DFT results

Experiment gives AlNb2C (P63/mmc) a longitudinal speed of sound of 7165 m/s (211 MAX phase), a transverse speed of sound of 4.31 km/s (by ultrasonic pulse echo, on a polycrystal) and a Debye temperature of 540 K (211 MAX phase, calorimetric).
Task: estimate the vdW-DF3-opt2 result for 211 MAX phase AlNb2C.
Answer: longitudinal sound speed cl 7.24 km s⁻¹, transverse sound velocity 4.27 km s⁻¹ and Debye temp. 576 K

Q: What does optB88-vdW give for perovskite praseodymium scandium oxide?
A: The formation energy is -3.8 eV atom⁻¹.

In the lab, Co3Nb (C15, Fd-3m) shows a saturation moment per atom of 0.128 μB.
Q: What does rev-vdW-DF2 give for Co3Nb in P6_3mc?
A: The magnetic moment is 0.5 μB/atom.

Q: What does PBE+D3 give for Re3B in Cmcm (remark: from a calculation that gave no moduli)?
A: The elastic stiffness constant C11 is 618 GPa, the elastic stiffness constant C12 is 275 GPa, the elastic stiffness constant C13 is 270 GPa, the elastic stiffness constant C33 is 585 GPa, the elastic stiffness constant C44 is -41.6 GPa and the elastic stiffness constant C66 is 246 GPa.

Q: What does r2SCAN give for alunite (KAl3S2O14H6)?
A: The orientation-averaged shear modulus G is 53.2 GPa, the aggregate Young's modulus is 125 GPa, the ν_iso is 0.179, the elastic stiffness constant C11 is 194 GPa, the elastic stiffness constant C12 is 49.2 GPa and the elastic stiffness constant C13 is 25.9 GPa.

Experimentally, Mn2BaSb2 (I4/mmm) has a = 4.397, c = 14.33 Å (tetragonal ThCr2Si2-type, single crystal, 300 K, single-crystal XRD).
Task: estimate the PBE0 result for Mn2BaSb2 in I4/mmm.
Answer: lattice parameter a 4.465 Å and c lattice constant 14.495 Å

Task: estimate the LDA result for CrBr3 in R-3.
Answer: highest Γ-point phonon frequency including LO-TO splitting 311 1/cm

Task: estimate the rVV10 result for Gd3Ga5O12 in Ia-3d.
Answer: Gd spin moment 6.83 μ_B

In the lab, AlTi2N (P63/mmc) shows a shear modulus of 112 GPa (ultrasonic pulse echo), a Young's modulus of 235 GPa (ceramic, approximate, 96 wt% pure, hot-pressed at 1300 C, ultrasonic) and a Poisson's ratio of 0.18 (MAX phase, hexagonal).
Q: What does vdW-DF3-opt2 give for AlTi2N in P6_3/mmc?
A: The orientation-averaged shear modulus G is 121 GPa, the aggregate Young's modulus is 291 GPa, the ν_iso is 0.199, the elastic stiffness constant C11 is 320 GPa, the elastic stiffness constant C12 is 70.9 GPa and the elastic stiffness constant C13 is 94.5 GPa.

In experiments on CaF2 (Fm-3m), the highest zone-centre phonon is 323 cm⁻¹ (fluorite, single crystal, 300 K, Raman spectroscopy).
Task: estimate the HSE06 result for α-calcium difluoride (remark: without LO-TO splitting).
Answer: maximum zone-center phonon frequency (no LO-TO splitting) 318 1/cm

Q: What does BEEF-vdW give for Au3Ba4Ge20 in Pm-3n?
A: The formation energy is -0.3 eV atom⁻¹.

When Cr5Si3 (I4/mcm) is measured, the volume is 12.18 Å³/atom (diffraction).
Q: What does rev-vdW-DF2 give for Cr5Si3 in I4/mcm?
A: The cell volume per atom is 12 Å³/atom.

Experiment gives BaSO4 (Pnma) a volume of 14.44 Å³/atom (diffraction).
Task: estimate the vdW-DF2 result for baryte (barium sulphate).
Answer: cell volume per atom 15 Å³/atom

Task: estimate the PBE result for MgZn2-type Al2Hf.
Answer: formation energy -0.4 eV atom⁻¹

Q: What does B3LYP give for Ru2VSi in Fm-3m?
A: The lattice parameter a is 5.959 Å.

Q: What does MS2 give for half-Heusler CoZrSb in F-43m?
A: The calculated smallest direct gap is 1.84 eV.

In experiments on AgInO2 (R-3m), the volume is 14.63 Å³/atom (diffraction).
Q: What does r2SCAN+rVV10 give for delafossite silver indium oxide in R-3m?
A: The cell volume per atom is 15 Å³/atom.

In the lab, MgO (Fm-3m) shows a volume of 9.34 Å³/atom (diffraction).
Task: estimate the PET-MAD (a learned potential that was trained on r2SCAN), at its own relaxed structure and not DFT's result for magnesia (MgO) in Fm-3m.
Answer: cell volume per atom 9 Å³/atom

Measurements on In3AgK2Se6 (C2/c) find a volume of 29.69 Å³/atom (293 K, diffraction).
Task: estimate the B3LYP result for In3AgK2Se6 in C2/c.
Answer: cell volume per atom 33 Å³/atom

Experiment gives Ti (P63/mmc) a bulk modulus of 110 GPa (commercial purity).
Task: estimate the revTPSS result for alpha-titanium in P6_3/mmc.
Answer: bulk modulus B 121 GPa

As measured, GdRh (Pm-3m) has a Debye temperature of 198 K (CsCl type, polycrystal, calorimetric, heat pulse calorimetry).
Task: estimate the vdW-DF-cx result for GdRh in Pm-3m.
Answer: longitudinal sound speed cl 3.75 km s⁻¹, transverse sound velocity 1.60 km s⁻¹ and Debye temp. 199 K

Q: What does r2SCAN give for A15 trichromium silicide?
A: The Cr spin moment is 0.97 μ_B.

Experimentally, InMnCu2 (Fm-3m) has a saturation moment per atom of 1 μB (moment per Mn).
Q: What does PBEsol give for full-Heusler InMnCu2?
A: The magnetic moment is 0.9 μB/atom.

Experimentally, Ta2Sn2O7 (Fd-3m) has a = 10.475 Å (pyrochlore, powder).
Task: estimate the optB86b-vdW result for pyrochlore Ta2Sn2O7.
Answer: lattice parameter a 10.657 Å